Sc2Si3 in Fdd2, (010) surface | DFT (r2SCAN) | surface energy: 1.23 J/m2
Au$_3$TlS$_2$ in P$\bar{3}$m1, (21$\bar{3}$0) slab | DFT-PBEsol | surface energy: 0.17 J/m2
MoNaO$_2$ in P$\bar{1}$, temperature: 300 | Boltzmann equation in r2SCAN | mean lattice thermal conductivity at 300 K by the Boltzmann equation in r2SCAN: 10.55 W/(m K) | lattice thermal conductivity in its worst direction at 300 K by the Boltzmann equation in r2SCAN: 6.32 W/(m K) | ratio of the best direction's lattice thermal conductivity to the worst's at 300 K by the Boltzmann equation in r2SCAN: 2.11 | mean width of the phonons, as a share of their frequency, at 300 K by the Boltzmann equation in r2SCAN: 1.15 % | share of the lattice thermal conductivity that is tunnelling between modes at 300 K by the Boltzmann equation in r2SCAN: 3.27 %
Be$_2$Fe in Fd$\bar{3}$m | DFT (r2SCAN) | volume: 8.7 Å³/atom [measured: Be2Fe (P63/mmc): volume = 8.84 Å³/atom (diffraction)]
Cu$_3$RbO$_2$ in C2/m, temperature: 300 | hybrid DFT (HSE06) | lattice thermal conductivity in its best direction at 300 K by the Boltzmann equation in HSE06: 1.16 W/(m K) | mean lattice thermal conductivity with one isotope of each element at 300 K by the Boltzmann equation in HSE06: 0.78 W/(m K) | share of the heat-carrying phonons' scattering that is by four-phonon collisions at 300 K by the Boltzmann equation in HSE06: 13.0 % | free path beyond which half of the heat is carried at 300 K by the Boltzmann equation in HSE06: 25.2 nm | lattice thermal conductivity along a at 300 K by the Boltzmann equation in HSE06: 0.58 W/(m K) | lattice thermal conductivity along b at 300 K by the Boltzmann equation in HSE06: 0.62 W/(m K)
SnTe$_2$ in P$\bar{3}$m1 | r2SCAN+rVV10 | magnetic moment: 0.00 μB/atom
ThPb$_5$K$_3$F$_{17}$ in P1, (10$\bar{1}$) slab | DFT (r2SCAN) | surface energy: 0.31 J/m2
ZnBe31O32 in P3m1 | hybrid DFT (HSE06) | computed band gap: 8.10 eV
Ir$_2$Al$_2$Sr$_4$SbAsO$_6$ in Pc | DFT (r2SCAN) | volume: 16.4 Å³/atom
NaNO in P2$_1$/c | r2SCAN+rVV10 | shear modulus: 24 GPa | Young's modulus: 61 GPa
Sn$_3$Ca$_2$RaTe$_3$O$_{18}$ in P312 | DFT (r2SCAN) | magnetic moment: 0.00 μB/atom
Al$_2$ZnTe$_4$ in I$\bar{4}$2m, wavelength: 193 | HSE06 with independent particles | absorption coefficient at 193 nm on HSE06's bands: 157.75 per μm | electronic permittivity by independent particles on HSE06's bands: 6.96
AuMgAgGeTe$_4$ in I$\bar{4}$ | DFT (r2SCAN) | density: 5.99 g/cm³ | cohesive energy: 2.91 eV/atom
ZnSiSb$_2$ in I$\bar{4}$2d | HSEsol | volume: 26.8 Å³/atom
Hf2N2Cl in P-3m1 | DFT (r2SCAN) | volume: 15.5 Å³/atom
Ta$_4$TiB$_{10}$ in Cmmm | DFT (r2SCAN) | formation energy: -0.79 eV/atom
AlCdSrNaS$_4$ in Pc, (101) slab | DFT (r2SCAN) | surface energy: 0.41 J/m2
LaNiSn2 in Cmcm, (151) surface, no spin | DFT (r2SCAN) | surface energy: 1.01 J/m2
Ti$_3$S$_4$ in P6$_3$/m | DFT (r2SCAN) | bulk modulus: 79 GPa
Al$_{19}$Ga$_5$Fe$_7$ in R3, (3$\bar{1}$$\bar{2}$1) slab, without spin polarization | DFT (r2SCAN) (remark: perhaps lowered by a distortion) | surface energy: 1.57 J/m2
Sc$_2$LaBaTlS$_6$ in Cc, temperature: 300 | Boltzmann equation in PET-MAD, on a structure that the potential relaxed and DFT didn't | mean lattice thermal conductivity at 300 K by the Boltzmann equation in a learned potential: 0.59 W/(m K) | lattice thermal conductivity in its best direction at 300 K by the Boltzmann equation in a learned potential: 0.86 W/(m K) | lattice thermal conductivity in its worst direction at 300 K by the Boltzmann equation in a learned potential: 0.40 W/(m K) | ratio of the best direction's lattice thermal conductivity to the worst's at 300 K by the Boltzmann equation in a learned potential: 2.16 | mean lattice thermal conductivity with one isotope of each element at 300 K by the Boltzmann equation in a learned potential: 0.59 W/(m K) | mean width of the phonons, as a share of their frequency, at 300 K by the Boltzmann equation in a learned potential: 5.99 %
Ce$_4$CaBa$_3$P$_8$ in R$\bar{3}$m | DFT (r2SCAN) | volume: 28.1 Å³/atom
FeCrB$_8$ in P2$_1$2$_1$2 | DFT (r2SCAN) | density: 4.43 g/cm³ | energy above competing phases: 13 meV/atom | cohesive energy: 5.92 eV/atom | states at Fermi level: 0.12 per eV per atom
Y3GaN in Pm-3m | DFT (r2SCAN) | formation energy: -1.12 eV/atom